Calculated properties

PET-OMAD-S (machine-learned potential) gives Zn3Cd2S2Se3 (R3m, #160) (+2% isotropic strain within the (11-20) plane) a lowest ω_opt(Γ) (< 0 if imaginary) of 31.35 cm^-1.
AM05 predicts that NiPdGeSi (Pmc2_1, #26) has a formation energy of -0.51 eV per atom.
GGA-PBEsol predicts that SnPb2STe2 (P3m1, #156) (-1.6% isotropic strain within the (0001) plane) has a lowest ω_opt(Γ) (< 0 if imaginary) of 44.92 cm^-1.
r²SCAN gives Au3La3SbAs2H3 (R3, #146) an average volume per atom of 19.6 Å³ per atom.
PET-MAD-S 1.6 (machine-learned potential) gives Zn3MgSe2STe (Pm, #6) an average volume per atom of 24.2 Å³ per atom.
LDA predicts that Ga2ZrSi (P4/mmm, #123) has a formation energy of -0.41 eV per atom.
optB88-vdW predicts that AlAgSSe (I2_12_12_1, #24) has a CBM effective mass of 0.17 m_0.
r²SCAN gives AsB3O6 (C2, #5) a Debye characteristic temperature from elastic data of 531.8 K.
PET-OMAD-S (machine-learned potential) predicts that RuLuNaH6 (F-43m, #216) has a longitudinal wave velocity of the polycrystalline aggregate of 4.203 km s⁻¹, a S-wave velocity of the polycrystalline material of 2.334 km s⁻¹ and a Debye characteristic temperature from elastic data of 372.8 K.
GGA-PBEsol predicts that NiIr3Si2 (P-4m2, #115) has a density of states N(E) averaged over approximately EF ± 0.4 eV of 0.617 states/eV per atom.
LDA predicts that AlZnLa (Imm2, #44) has an average volume per atom of 21.6 Å³ per atom.
MACE-MPA-0 (machine-learned potential) gives Rb2PbSe2O8 (R-3m) an average volume per atom of 17.6 Å³ per atom.
r²SCAN gives SnAu2Sc2Ge (P-4m2, #115) a highest Γ-point phonon frequency of the simulation cell of 256.7 cm^-1 and a ScAuSn–ScAuGe mixing energy (F-43m endmembers as reference) of 14.76 meV per atom.
GGA-PBEsol predicts that Ti3TaC2N2 (P3m1, #156) (in the TaMo3C2N2 lattice) has a calculated bandgap energy of 0.00 eV.
EV93 gives Cd5S3SeTe (Imm2, #44) (remark: doubtful) a directionally averaged hole effective mass (harmonic mean) of 0.662 m_0.
r²SCAN gives Na2ThAs2 (P-3m1) (+1.2% biaxial strain in the (11-20) plane) an average volume per atom of 26.8 Å³ per atom.
vdW-DF-C09 predicts that Au2YMg (Fm-3m, #225) has a density of states N(E) averaged over approximately EF ± 0.2 eV of 0.558 states/eV per atom and a mean Fermi velocity ⟨vF⟩ of 7.040 10⁵ m/s.
vdW-DF predicts that AuLaO (P4/nmm, #129) (remark: without LO-TO splitting) has a top zone-centre optical mode of 416 cm^-1.
MGGAC gives LiLa2AgO2Se2 (P-4m2) a CBM effective mass of 0.42 m_0.
r2SCAN+D4 predicts that In2AlP2As (Cm) has an average ε∞ of 9.295 and an isotropically averaged refractive index n(λ → ∞) of 3.049.
HSE predicts that GaInCu2Te4 (I-42m, #121) has a calculated bandgap energy of 0.82 eV. Measurements on GaInCu2Te4 (alloy, I-42d) find a band gap of 1.27 eV (film, optical absorption).
N12-SX predicts that B4P2AsSb (R3m, #160) (P = 3 GPa) has a calculated smallest direct gap of 2.506 eV.
r²SCAN gives Mg5SeTe4 (I-4m2, #119) (in the Mg5STe4 lattice) a lowest ω_opt(Γ) (< 0 if imaginary) of 40.47 cm^-1, an average ε∞ of 4.877, an isotropically averaged refractive index n(λ → ∞) of 2.208 and an extraordinary minus ordinary refractive index of 0.001.
GLLB-SC predicts that ZrSnCl6 (R-3, #148) has a CBM effective mass of 0.74 m_0.
MACE-MPA-0 (machine-learned potential) gives KNO2 (Amm2) (remark: doubtful: it relaxed to a cell whose proportions differ from the given one's by over 8%; without LO-TO splitting) a top zone-centre optical mode of 1309 cm^-1.
r²SCAN predicts that Rh7Ru (Fm-3m, #225) (in the RuPt7 lattice) has a total EPC strength λ of 0.650 and a 300 K electron mean free path of 3.674 nm.
HSE predicts that Al6AuCa (P4/mmm, #123) (remark: without LO-TO splitting) has a top zone-centre optical mode of 416 cm^-1.
PET-OMat-S (machine-learned potential) gives CuPdHfGe2 (I-4m2, #119) (remark: without LO-TO splitting) a top zone-centre optical mode of 302 cm^-1.
vdW-DF-cx gives ScSbO4 (Cmmm) a CBM effective mass of 0.33 m_0.
r²SCAN predicts that La2MgGeO6 (R-3, #148) has a formation energy of -3.18 eV per atom.
r²SCAN predicts that Ga3ZnTa2 (R-3m, #166) has a formation energy of -0.15 eV per atom.
GGA-PBEsol predicts that PdSr (R-3m, #166) has an average volume per atom of 32.8 Å³ per atom.